When La₃O₄At in #123 is calculated with LC-ωPBE, the calculated smallest direct gap is 9.043 eV and the median energy of the optical transitions is 14.41 eV.

When KRhGeS₄ in #74 is calculated with HSE, the calculated smallest direct gap is 1.154 eV and the median energy of the optical transitions is 4.168 eV.

We ran r2SCANh on alpha-SnSe ([100]–[001] shear strain: +2.25%) and found that its calculated smallest direct gap is 1.550 eV. When unstrained SnSe (orthorhombic layered Pmcn, Pnma) is measured, the smallest direct gap is 1.05 eV (300 K, polarised white-light reflection/transmission).

When NaCl-type GaN is calculated with GGA-PBEsol, the calculated smallest direct gap is 2.911 eV. In experiments on GaN (P63mc), the band gap is 3.34 eV.

We ran r²SCAN on YLuAl₂O₆ in #164 (under uniaxial strain of -1% in the [11̄00] direction) and found that its calculated smallest direct gap is 4.658 eV.

We ran HSE06@PBE on KH₂PO₃S in #8 ((001) plane strained biaxially by +1%) and found that its calculated smallest direct gap is 5.989 eV.

We ran HSE on H₄SnNCl₃ in #146 (constrained to the H₄SnNBr₃ lattice) and found that its calculated smallest direct gap is 4.215 eV and its hole mass (harmonic mean over directions) is 0.734 m_e.

When MgCdZn₄Te₆ in #8 is calculated with LC-ωPBE, the calculated smallest direct gap is 6.721 eV.

We ran MS-PBEl on KInO2 in R-3m and found that its calculated smallest direct gap is 2.574 eV.

When C20H20S2 in P-1 is calculated with HSE06+D3, the calculated smallest direct gap is 3.553 eV.

We ran HSE06+D3(BJ) on C₃H₆S in #14 and found that its calculated smallest direct gap is 3.074 eV and its hole mass (harmonic mean over directions) is 3.909 m_e.

When Ba₄YSbS₈ in #65 is calculated with evGW0@r2SCAN, the calculated smallest direct gap is 2.010 eV.

We ran DD-r2SCANH on AlSeCl in #59 (under 0.5 GPa) and found that its calculated smallest direct gap is 2.950 eV.

When Sn₃Si₂GeN₈ in #8 (under 2.5 GPa) is calculated with HSE, the calculated smallest direct gap is 2.478 eV and the hole mass (harmonic mean over directions) is 0.695 m_e.

We ran HISS on C₁₀H₁₂N₄O₅S in #1 and found that its calculated smallest direct gap is 4.778 eV.

When CuCdAlTe3 in Cm is calculated with GGA-PBEsol, the calculated smallest direct gap is 0.553 eV.

We ran LDA on MgAl2SnO6 in P-3m1 (remark: doubtful: the gap is so narrow that the bands may be crossed or inverted) and found that its calculated smallest direct gap is 0.143 eV.

When Mg₄S₂SeTe in #115 is calculated with PBEsol+D3(BJ), the calculated smallest direct gap is 1.767 eV.

When Li₂AlGaSe₄ in #82 is calculated with LDA, the calculated smallest direct gap is 2.485 eV.

We ran RS-DDH on C9F5N in P-1 (remark: doubtful: the k-mesh, or the interpolation on it, may be too coarse) and found that its calculated smallest direct gap is 5.722 eV.

When Ba₄PBiS in #107 (under 1 GPa) is calculated with HSE, the calculated smallest direct gap is 1.147 eV.

When Al2SbP in I-42d is calculated with DD-PBE0, the calculated smallest direct gap is 1.223 eV and the median energy of the optical transitions is 4.696 eV.

We ran optB88-vdW on Y₂NiZnO₆ in #148 and found that its calculated smallest direct gap is 1.379 eV.

We ran HSE on Al5NPAs3 in R3m (at 1.5 GPa) and found that its calculated smallest direct gap is 0.623 eV.

When Li₂TlGaSe₄ in #121 is calculated with SCAN, the calculated smallest direct gap is 0.978 eV.

When MgCd₃STe₃ in #160 is calculated with HSE, the calculated smallest direct gap is 1.351 eV.

We ran TM on Pb₂Hg₂STe₃ in #156 (remark: doubtful: the gap is so narrow that the bands may be crossed or inverted) and found that its calculated smallest direct gap is 0.133 eV.

When HgBe3S3Se in Pmm2 is calculated with mBEEF, the calculated smallest direct gap is 2.369 eV.

When Pb₃WO₆ in #225 is calculated with HSE03, the calculated smallest direct gap is 1.096 eV.

When ordered TiBr₂.₅Cl₀.₅ in #38 is calculated with HSE06+D3, the calculated smallest direct gap is 1.653 eV.

We ran r2SCAN+D3(BJ) on C₈H₁₂O₄ in #2 (under 6 GPa) and found that its calculated smallest direct gap is 3.531 eV.

When InGaAl₂BP₅ in #8 is calculated with vdW-DF2, the calculated smallest direct gap is 0.886 eV.